Computed values

FeCo5 [P-3m1, trigonal] | r²SCAN+rVV10 | largest atomic magnetic moment: 2.96 μB | saturation magnetic polarisation Js: 2.18 T | magnitude of the spin polarization at the Fermi level: 66 % | E(lowest non-FM order) − E(FM): 189 meV per magnetic atom
ThFeCo4Si3 [P63/m, hexagonal] | r²SCAN (remark: the magnetic order is undecided) | largest atomic magnetic moment: 2.02 μB | saturation magnetic polarisation Js: 0.06 T | magnitude of the spin polarization at the Fermi level: 9 % | E(lowest non-FM order) − E(FM): 0.0 meV per magnetic atom
Ce2Ni2Zn [Immm, orthorhombic] | r²SCAN | largest atomic magnetic moment: 0.63 μB | saturation magnetic polarisation Js: 0.00 T | magnitude of the spin polarization at the Fermi level: 0.00 % | E(lowest non-FM order) − E(FM): -5 meV per magnetic atom
LiCeZnAs2 [P3m1, trigonal] | r²SCAN+rVV10 (remark: the magnetic order is undecided) | largest atomic magnetic moment: 1.01 μB | saturation magnetic polarisation Js: 0.00 T | E(lowest non-FM order) − E(FM): -1 meV per magnetic atom
Mn5Si3O12 [I41/a] | r²SCAN+U (remark: the magnetic order is undecided) | largest atomic magnetic moment: 4.40 μB | saturation magnetic polarisation Js: 1.29 T | E(lowest non-FM order) − E(FM): 0.0 meV per magnetic atom
CeRu2Ge2 [I4/mmm, tetragonal] | r²SCAN | largest atomic magnetic moment: 0.90 μB | saturation magnetic polarisation Js: 0.12 T | magnitude of the spin polarization at the Fermi level: 32 % | E(lowest non-FM order) − E(FM): 12 meV per magnetic atom [experiment: ordered moment 1.96 μB (for Ce), saturation moment per atom 0.38 μB (ThCr2Si2 type, spontaneous moment, approximate)]
Ca3Cu12CdSn16O48 [Fm-3, cubic] | HSE (remark: the magnetic order is undecided) | largest atomic magnetic moment: 0.74 μB | saturation magnetic polarisation Js: 0.16 T | E(lowest non-FM order) − E(FM): 0.0 meV per magnetic atom
In31RuTe16Se32 [Cm, monoclinic] | r²SCAN+rVV10 (remark: the magnetic order is undecided) | largest atomic magnetic moment: 0.51 μB | saturation magnetic polarisation Js: 0.00 T | E(lowest non-FM order) − E(FM): 0.0 meV per magnetic atom